Computed values

Q: What does r2SCAN+U+rVV10 give for MnSb2F12 (P-1)?
A: The shear modulus is 13.7 GPa, the Young's modulus is 33.9 GPa, the Poisson ratio is 0.23, the density is 4.37 g/cm³, the hydrostatic bulk modulus is 20.7 GPa and the universal anisotropy index is 0.85.

Q: What does r2SCAN give for Pt2YSi2 (P4/nmm)?
A: The shear modulus is 40.1 GPa, the Young's modulus is 111 GPa, the Poisson ratio is 0.39, the density is 10.4 g/cm³, the hydrostatic bulk modulus is 165 GPa and the universal anisotropy index is 3.8.

Task: estimate the r2SCAN result for InPt3Mg2La3 (Amm2).
Answer: shear modulus 28.8 GPa, Young's modulus 77.4 GPa, Poisson ratio 0.34, density 9.06 g/cm³, hydrostatic bulk modulus 80.3 GPa and universal anisotropy index 0.28

Task: estimate the r2SCAN result for ScIr2Ga2 (P4/mbm).
Answer: shear modulus 42.0 GPa, Young's modulus 117 GPa, Poisson ratio 0.40, density 12.3 g/cm³, hydrostatic bulk modulus 190 GPa and universal anisotropy index 13

Q: What does r2SCAN+rVV10 give for MgGeF4 (C2)?
A: The shear modulus is 14.8 GPa, the Young's modulus is 37.9 GPa, the Poisson ratio is 0.28, the density is 3.50 g/cm³, the hydrostatic bulk modulus is 27.7 GPa and the universal anisotropy index is 3.4.

Task: estimate the r2SCAN result for PdY2La (Pnma).
Answer: shear modulus 20.2 GPa, Young's modulus 53.1 GPa, Poisson ratio 0.31, density 5.87 g/cm³, hydrostatic bulk modulus 47.3 GPa and universal anisotropy index 0.23

Q: What does r2SCAN give for ZnMoZr2 (P4/mmm)?
A: The shear modulus is 33.4 GPa, the Young's modulus is 91.9 GPa, the Poisson ratio is 0.38, the density is 7.66 g/cm³, the hydrostatic bulk modulus is 121 GPa and the universal anisotropy index is 1.3.

Task: estimate the r2SCAN result for AlGa2Y (P4/mmm).
Answer: shear modulus 48.0 GPa, Young's modulus 119 GPa, Poisson ratio 0.23, density 5.56 g/cm³, hydrostatic bulk modulus 74.2 GPa and universal anisotropy index 0.04

Q: What does r2SCAN+rVV10 give for AgYCa2Te4 (P2/m)?
A: The shear modulus is 24.0 GPa, the Young's modulus is 61.8 GPa, the Poisson ratio is 0.29, the density is 5.39 g/cm³, the hydrostatic bulk modulus is 48.2 GPa and the universal anisotropy index is 0.47.

Task: estimate the r2SCAN result for Pt3Ge4 (C2/m).
Answer: shear modulus 40.8 GPa, Young's modulus 111 GPa, Poisson ratio 0.36, density 11.8 g/cm³, hydrostatic bulk modulus 128 GPa and universal anisotropy index 1.8

Task: estimate the r2SCAN result for RhY5Se4 (I4/mmm).
Answer: shear modulus 43.1 GPa, Young's modulus 110 GPa, Poisson ratio 0.27, density 5.98 g/cm³, hydrostatic bulk modulus 79.9 GPa and universal anisotropy index 0.89

Q: What does r2SCAN give for ZnPtPd2Sc4 (R-3m)?
A: The shear modulus is 35.1 GPa, the Young's modulus is 95.7 GPa, the Poisson ratio is 0.36, the density is 7.54 g/cm³, the hydrostatic bulk modulus is 116 GPa and the universal anisotropy index is 0.55.

Q: What does r2SCAN give for Rh2LaGe (Cmcm)?
A: The shear modulus is 41.5 GPa, the Young's modulus is 113 GPa, the Poisson ratio is 0.36, the density is 8.85 g/cm³, the hydrostatic bulk modulus is 133 GPa and the universal anisotropy index is 0.38.

Q: What does r2SCAN+U give for AgNi(CO3)2 (C2/c)?
A: The shear modulus is 36.4 GPa, the Young's modulus is 98.1 GPa, the Poisson ratio is 0.35, the density is 4.53 g/cm³, the hydrostatic bulk modulus is 99.6 GPa and the universal anisotropy index is 1.3.

Task: estimate the r2SCAN result for CrNa2O4 (Cmcm).
Answer: shear modulus 22.1 GPa, Young's modulus 57.0 GPa, Poisson ratio 0.29, density 2.84 g/cm³, hydrostatic bulk modulus 43.7 GPa and universal anisotropy index 0.99
Measurements on it find a density of 2.72 g/cm³.

Task: estimate the r2SCAN result for LaFe4Sb12 (Im-3).
Answer: shear modulus 62.8 GPa, Young's modulus 146 GPa, Poisson ratio 0.16, density 7.84 g/cm³, hydrostatic bulk modulus 72.4 GPa and universal anisotropy index 0.25
In experiments on it, the shear modulus is 57 GPa (skutterudite, 298 K, 99% dense), the Young's modulus is 141 GPa (skutterudite, 298 K, 99% dense), the Poisson's ratio is 0.23 (skutterudite, 298 K, 99% dense) and the bulk modulus is 88.9 GPa (polycrystal, experimental value quoted from Recknagel et al.).

Task: estimate the r2SCAN+rVV10 result for CdMg2Te3 (Cc).
Answer: shear modulus 13.2 GPa, Young's modulus 35.7 GPa, Poisson ratio 0.35, density 4.46 g/cm³, hydrostatic bulk modulus 39.8 GPa and universal anisotropy index 1.0

Q: What does r2SCAN give for Sc3Ni20B6 (Fm-3m)?
A: The shear modulus is 93.6 GPa, the Young's modulus is 246 GPa, the Poisson ratio is 0.32, the density is 7.79 g/cm³, the hydrostatic bulk modulus is 224 GPa and the universal anisotropy index is 0.01.

Q: What does r2SCAN give for AuPdCa4 (P4/mmm)?
A: The shear modulus is 12.8 GPa, the Young's modulus is 34.5 GPa, the Poisson ratio is 0.34, the density is 4.29 g/cm³, the hydrostatic bulk modulus is 37.0 GPa and the universal anisotropy index is 3.8.

Q: What does r2SCAN give for Zn3Pd4Ti2 (C2/m)?
A: The shear modulus is 51.0 GPa, the Young's modulus is 138 GPa, the Poisson ratio is 0.36, the density is 9.12 g/cm³, the hydrostatic bulk modulus is 160 GPa and the universal anisotropy index is 1.7.

Task: estimate the r2SCAN result for Ga7Au2Ca3 (R-3m).
Answer: shear modulus 34.6 GPa, Young's modulus 88.9 GPa, Poisson ratio 0.28, density 7.06 g/cm³, hydrostatic bulk modulus 68.5 GPa and universal anisotropy index 0.19

Q: What does r2SCAN give for Zn6CuMn2 (P6/mmm)?
A: The shear modulus is 51.5 GPa, the Young's modulus is 132 GPa, the Poisson ratio is 0.28, the density is 7.52 g/cm³, the hydrostatic bulk modulus is 100 GPa and the universal anisotropy index is 0.32.

Task: estimate the r2SCAN+rVV10 result for CuNiSr2 (P6_3/mmc).
Answer: shear modulus 11.6 GPa, Young's modulus 30.5 GPa, Poisson ratio 0.32, density 4.21 g/cm³, hydrostatic bulk modulus 26.1 GPa and universal anisotropy index 2.5

Task: estimate the r2SCAN result for PuK6O6 (R-3).
Answer: shear modulus 18.1 GPa, Young's modulus 44.2 GPa, Poisson ratio 0.22, density 3.92 g/cm³, hydrostatic bulk modulus 20.5 GPa and universal anisotropy index 3.8

Q: What does r2SCAN give for InPd2Sr (R-3m)?
A: The shear modulus is 25.2 GPa, the Young's modulus is 65.4 GPa, the Poisson ratio is 0.30, the density is 7.19 g/cm³, the hydrostatic bulk modulus is 48.9 GPa and the universal anisotropy index is 1.0.

Task: estimate the r2SCAN result for NiY2Ge6 (Amm2).
Answer: shear modulus 62.6 GPa, Young's modulus 153 GPa, Poisson ratio 0.22, density 6.49 g/cm³, hydrostatic bulk modulus 90.0 GPa and universal anisotropy index 0.06

Q: What does r2SCAN give for Pt6CrV (P4/mmm)?
A: The shear modulus is 108 GPa, the Young's modulus is 283 GPa, the Poisson ratio is 0.31, the density is 17.9 g/cm³, the hydrostatic bulk modulus is 247 GPa and the universal anisotropy index is 0.22.

Task: estimate the r2SCAN result for Sr2Rh2Zn3 (C2/m).
Answer: shear modulus 26.9 GPa, Young's modulus 70.8 GPa, Poisson ratio 0.32, density 6.49 g/cm³, hydrostatic bulk modulus 62.8 GPa and universal anisotropy index 1.2

Task: estimate the r2SCAN result for AlCuSrSe3 (P2_1/m).
Answer: shear modulus 31.4 GPa, Young's modulus 79.2 GPa, Poisson ratio 0.26, density 5.16 g/cm³, hydrostatic bulk modulus 53.6 GPa and universal anisotropy index 0.48

Task: estimate the r2SCAN result for Zn6Sc2Ca (P6/mmm).
Answer: shear modulus 45.0 GPa, Young's modulus 111 GPa, Poisson ratio 0.24, density 5.31 g/cm³, hydrostatic bulk modulus 67.8 GPa and universal anisotropy index 0.52

Task: estimate the r2SCAN result for AlZnSr4 (P4/mmm).
Answer: shear modulus 13.5 GPa, Young's modulus 33.0 GPa, Poisson ratio 0.22, density 3.21 g/cm³, hydrostatic bulk modulus 19.3 GPa and universal anisotropy index 0.24

Q: What does r2SCAN give for Tl2PtC4N4 (P2_1/c)?
A: The shear modulus is 6.6 GPa, the Young's modulus is 17.8 GPa, the Poisson ratio is 0.35, the density is 5.45 g/cm³, the hydrostatic bulk modulus is 17.9 GPa and the universal anisotropy index is 2.5.
In experiments on Tl2PtC4N4 (phase not stated), the density is 5.44 g/cm³ (single crystal, X-ray density from cell volume, orthorhombic, X-ray diffraction).